Simulation summary

Q: What does linear response in PBEsol give for BaAsH [Cmcm]?
A: The λ is 0.73.

Q: What does PBEsol, quasi-harmonic to first order give for NbBeSi [P6$_3$/mmc, No. 194]?
A: The direction-averaged linear CTE at 300 K from PBEsol is 7.8 ppm/°C, the mean linear CTE (300–1000 K, PBEsol) is 9.2 ppm/°C and the average Grüneisen parameter at 300 K (PBEsol) is 1.62.

Q: What does HSE06 give for SbAsO3 [R3m]?
A: The cell volume per atom is 22.0 Å^3/atom.
In the lab, SbAsO3 (P21/c) shows a volume of 16.22 Å³/atom (diffraction).

Task: estimate the r2SCAN+rVV10 result for Ba$_2$IrTaO$_6$ [Fm$\bar{3}$m, No. 225].
Answer: static k value 18.4

Task: estimate the r²SCAN result for BaGaSbO [R3m].
Answer: conduction-band effective mass 0.09 mₑ

Task: estimate the r²SCAN result for ordered Cr$_2$Se$_{1.5}$S$_{1.5}$ [R3, No. 146].
Answer: magnetic moment 0.00 μ_B/atom

Task: estimate the r2SCAN+rVV10 result for KMnAs [P4/nmm].
Answer: density ρ 3.86 g/cc, energy above the convex hull of competing phases -152 meV per atom and E$_{coh}$ per atom 3.17 eV/atom

Task: estimate the r²SCAN result for CsCl-type NiBe.
Answer: E$_{form}$ -0.46 eV/atom